CeCoPN (P4/nmm) was studied in r2SCAN+rVV10, where its V/N equals 13.6 Å³ per atom. Within r2SCAN+rVV10, AgRu₂P₃ (Cmc2₁, #36) is found to have a magnetic moment per atom of 0.00 μ_B/atom. TbZrVO6 (C2/c) was studied in r2SCAN meta-GGA, where its V/N equals 11.7 Å³ per atom. the Ga₂ZnS₄ (101) surface (P4̄2m, #111) was studied in GGA-PBEsol, where its specific surface energy equals 0.60 J m-2. the C₇HN (010) surface (Pnma, #62) was studied in r2SCAN meta-GGA, where its E_vac − E_VBM equals 4.82 eV. Within r2SCAN meta-GGA, the (023) surface of Pd13S2 (P-1) is found to have a specific surface energy of 1.15 J m-2. Pd₅Te₃ (Ama2, #40) was studied in r2SCAN+rVV10, where its magnetic moment per atom equals 0.00 μ_B/atom. Within r2SCAN meta-GGA, FeCuSe₂ (P4̄2m, #111) is found to have an enthalpy of formation of -0.26 eV per atom. Within r2SCAN meta-GGA, MgYLaO₄ (P4/nmm, #129) is found to have a V/N of 13.1 Å³ per atom. The (001) surface of YFe2B2 (I4/mmm) was studied in r2SCAN meta-GGA, where its work function Φ equals 2.49 eV. BaAlO₄ (P1̄, #2) was studied in r2SCAN meta-GGA, where its V/N equals 15.6 Å³ per atom. Within HSE06 hybrid DFT, MgMn3O4 (P-43m) is found to have a largest atom-resolved magnetic moment of 4.02 μB, a magnetisation μ0M of 0.00 T and a magnetic energy difference ΔE = E_other − EFM (lowest-energy other order) of -160 meV per magnetic atom. CoPd2Se2 (Ibam) was studied in GGA-PBEsol, where its magnetic moment per atom equals 0.00 μ_B/atom. AlNb₂C MAX phase (P6₃/mmc, #194) was studied in linear response in r2SCAN, where its λep (r2SCAN) equals 0.35. the Ni₉Ca₅ (101̄1) surface (R3m, #160) was studied in r2SCAN meta-GGA, where its specific surface energy equals 1.06 J m-2. Within r2SCAN meta-GGA, wurtzite AlN (P6₃mc, #186) is found to have a K0 of 210 GPa. As measured, it has a bulk modulus of 200 GPa. Within GGA-PBEsol, the (101) surface of MnFe2B (Pnma) is found to have a work function Φ of 4.24 eV. Within r2SCAN+rVV10, SiO2 (C2/m) (no spin) is found to have an enthalpy of formation of -3.02 eV per atom. In the lab, SiO2 (P3221) shows a formation enthalpy of -910.6 kJ/mol (298.15 K, CODATA key value). Within r2SCAN+U, SnCu₂O₄ (I4₁/amd, #141) is found to have a largest atom-resolved magnetic moment of 0.71 μB, a magnetisation μ0M of 0.00 T and a magnetic energy difference ΔE = E_other − EFM (lowest-energy other order) of -15 meV per magnetic atom. MoNi₂O₆ (P4₂/mnm, #136) was studied in r2SCAN+U, where its magnetic moment per atom equals 0.00 μ_B/atom. Mn₂AlO₆H (Pmn2₁, #31) was studied in r2SCAN meta-GGA, where its V/N equals 8.3 Å³ per atom. Within the RPA on formation and cohesion (on r2SCAN's orbitals), MgSiO₃ ilmenite is found to have an atomisation energy per atom within the random phase approximation (RPA) of 5.68 eV per atom and a compound formation energy from RPA total energies of -3.04 eV per atom. In experiments on it, the formation enthalpy is -1486.6 kJ/mol, or -3.0815 eV/atom (ilmenite, 298.15 K). CrZn₂CdN₄ (I4̄, #82) was studied in HSE06 hybrid DFT, where its calculated band-gap energy equals 1.41 eV. Within r2SCAN meta-GGA, Ag₂Sr₂O₃ (Fdd2, #43) is found to have a crystallographic density Dx of 5.99 g/cm3, an E_compound − E_competing phases of 32 meV atom⁻¹ and an E_coh per atom of 4.33 eV per atom. Within r2SCAN+rVV10, Au₂NiAs₂ (P2/m, #10) is found to have an enthalpy of formation of -0.15 eV per atom. Y2Rh2IrAuHg2 (Pmmm) was studied in r2SCAN+rVV10, where its crystallographic density Dx equals 13.43 g/cm3, its E_coh per atom equals 4.71 eV per atom and its DOS(EF) equals 0.199 per eV per atom. Within GGA-PBEsol, Zn₃V₃C (Fd3̄m, #227) is found to have a modulus of rigidity (G) of 113 GPa and a Young's modulus of 280 GPa. Within PBEsol+DMFT at 600 K with a fixed double counting, paramagnetic, Ti₂HfO (Cmmm, #65) is found to have an energy gap from paramagnetic DMFT of 0.0 eV, a ratio of the DMFT effective mass to the band mass of 1.13, a γ_DMFT per f.u. of 5.7 mJ/(mol K²), an instantaneous on-site magnetic moment m_inst (DMFT) of 1.59 μB and a DMFT local moment m_loc on long timescales of 0.10 μB. Within r2SCAN meta-GGA, AlFeRh₂ (I4/mmm, #139) is found to have a crystallographic density Dx of 8.99 g/cm3, an E_compound − E_competing phases of -11 meV atom⁻¹, an E_coh per atom of 5.51 eV per atom and a DOS(EF) of 0.58 per eV per atom. RhAuGe₂S₆ (Pc, #7) was studied in r2SCAN+rVV10, where its crystallographic density Dx equals 5.06 g/cm3, its E_compound − E_competing phases equals 38 meV atom⁻¹ and its E_coh per atom equals 4.02 eV per atom. Within r2SCAN meta-GGA, TiSc₂Si (Pbcm, #57) is found to have a V/N of 20.0 Å³ per atom. Within r2SCAN+rVV10, PO₂F (P2₁, #4) is found to have a magnetic moment per atom of 0.00 μ_B/atom.